Calculated properties

compound & symmetry & system & experimental value & method & remark & result \\
\hline
In4Ag2Sc & P4/mmm, #123 & point defect Ga_In, substituted fraction x = 1/16 & - & DFT (r2SCAN) & - & a-axis lattice constant 4.651 Å; unit-cell edge length c 7.062 Å; mean distance between the dopant and its 11 nearest neighbours 3.054 Å; ΔV/V (per-atom volumes) -1.083 % \\
Ni2HfSi2 & I4/mmm, #139 & point defect Mo_Ni, substituted fraction x = 1/10 & - & DFT (r2SCAN) & - & a-axis lattice constant 3.749 Å; unit-cell edge length c 9.748 Å; mean distance between the dopant and its 4 nearest neighbours 2.368 Å; ΔV/V (per-atom volumes) 2.671 % \\
Y2C2Se & P-1, #2 & - & - & DFT (PBEsol) & - & a-axis lattice constant 3.961 Å; b 6.776 Å; unit-cell edge length c 7.013 Å \\
Al2BAs3 & I-4m2, #119 & - & - & DFT (PBEsol) & - & a-axis lattice constant 3.767 Å; unit-cell edge length c 16.62 Å; density ρ 4.078 g/cm3; average nearest-neighbor distance ⟨d_NN⟩ 2.301 Å; shortest interatomic distance 2.194 Å \\
InKS & Cmcm, #63 & point defect As_S, substituted fraction x = 1/12 & - & DFT (r2SCAN) & - & a-axis lattice constant 3.982 Å; b 14.99 Å; unit-cell edge length c 6.041 Å; mean distance between the dopant and its 2 nearest neighbours 2.591 Å; ΔV/V (per-atom volumes) 0.993 % \\
RbH2SeI & Pmma, #51 & point defect S_I, substituted fraction x = 1/8 & - & DFT (r2SCAN) & - & a-axis lattice constant 10.06 Å; b 5.357 Å; unit-cell edge length c 6.032 Å; mean distance between the dopant and its 2 nearest neighbours 1.373 Å; ΔV/V (per-atom volumes) -3.773 % \\
Au8Rh & I4/mmm, #139 & - & - & DFT (r2SCAN) & - & a-axis lattice constant 8.623 Å; unit-cell edge length c 4.135 Å; density ρ 18.13 g/cm3; average nearest-neighbor distance ⟨d_NN⟩ 2.839 Å; shortest interatomic distance 2.826 Å \\
Cu2HgSnSTe3 & Cm & In substituting for Hg, 1 in 4 & - & DFT (r2SCAN) & - & a-axis lattice constant 8.666 Å; b 8.613 Å; unit-cell edge length c 7.392 Å; mean distance between the dopant and its 4 nearest neighbours 2.765 Å; ΔV/V (per-atom volumes) 0.826 % \\
L12 TiIr3 & Pm-3m & Ag substituting for Ti, 1 in 8 & - & DFT (r2SCAN) & - & a-axis lattice constant 3.858 Å; mean distance between the dopant and its 12 nearest neighbours 2.758 Å; ΔV/V (per-atom volumes) 0.515 % \\
Nb2Ti & I4/mmm, #139 & - & - & DFT (r2SCAN) & - & a-axis lattice constant 3.308 Å; unit-cell edge length c 9.699 Å \\
MnFe5CoNi5 & P4mm & - & - & DFT (PBEsol) & - & a-axis lattice constant 2.453 Å; unit-cell edge length c 21.17 Å \\
BiAu2Pd2 & P4/mbm, #127 & point defect Ni_Au, substituted fraction x = 1/12 & - & DFT (PBEsol) & - & a-axis lattice constant 7.264 Å; unit-cell edge length c 3.427 Å; mean distance between the dopant and its 6 nearest neighbours 2.622 Å; ΔV/V (per-atom volumes) -1.254 % \\
Al8Sc3La & P3m1, #156 & - & - & DFT (r2SCAN) & - & a-axis lattice constant 5.442 Å; unit-cell edge length c 8.966 Å \\
YSr2AsO6 & R-3, #148 & - & - & DFT (r2SCAN) & - & a-axis lattice constant 5.697 Å; unit-cell edge length c 13.80 Å \\
InIrZrMg & F-43m, #216 & - & - & DFT (r2SCAN) & - & a-axis lattice constant 6.597 Å; density ρ 9.777 g/cm3; average nearest-neighbor distance ⟨d_NN⟩ 2.857 Å; shortest interatomic distance 2.857 Å \\
EuZn11 & I41/amd & - & - & DFT (PBEsol) & - & a-axis lattice constant 10.44 Å; unit-cell edge length c 6.731 Å \\
ZrAuInTe3 & P21/m, #11 & - & - & DFT (PBEsol) & - & a-axis lattice constant 8.647 Å; b 4.065 Å; unit-cell edge length c 9.968 Å; density ρ 7.889 g/cm3; average nearest-neighbor distance ⟨d_NN⟩ 2.878 Å; lattice angle β of the conventional cell 109.2 deg \\
GaZn3La2Ge4 & C222, #21 & point defect Ba_La, substituted fraction x = 1/6 & - & DFT (PBEsol) & - & a-axis lattice constant 6.407 Å; b 6.403 Å; unit-cell edge length c 9.717 Å; mean distance between the dopant and its 18 nearest neighbours 3.426 Å; ΔV/V (per-atom volumes) 1.185 % \\
GdInO3 & P63cm & N substituting for O (site 4 of 4), 1 in 18 & - & DFT (PBEsol) & - & a-axis lattice constant 6.341 Å; unit-cell edge length c 12.32 Å; mean distance between the dopant and its 4 nearest neighbours 2.347 Å; ΔV/V (per-atom volumes) 0.610 % \\
Co4B6O13 & I-43m, #217 & - & a = 7.482 Å (diffraction) & DFT (r2SCAN) & not the ground state & a-axis lattice constant 7.467 Å \\
PtAgCu2 & P4/mmm & Pd substituting for Ag, 1 in 8 & - & DFT (r2SCAN) & - & a-axis lattice constant 2.803 Å; unit-cell edge length c 7.028 Å; mean distance between the dopant and its 12 nearest neighbours 2.708 Å; ΔV/V (per-atom volumes) -0.457 % \\
CuIr4Ba2Sb3 & P-4m2, #115 & - & - & DFT (r2SCAN) & - & a-axis lattice constant 4.461 Å; unit-cell edge length c 11.04 Å; density ρ 11.13 g/cm3; average nearest-neighbor distance ⟨d_NN⟩ 2.795 Å; average distance between Ba and its 16 nearest neighbours 3.488 Å \\
Zn2Ir3 & R-3m, #166 & - & - & DFT (r2SCAN) & - & a-axis lattice constant 2.745 Å; unit-cell edge length c 31.97 Å \\
VAg3Te4 & P-43m, #215 & point defect Bi_Te, with 12.5% bismuth & - & DFT (r2SCAN) & - & a-axis lattice constant 6.407 Å; mean distance between the dopant and its 4 nearest neighbours 2.775 Å; ΔV/V (per-atom volumes) -0.097 % \\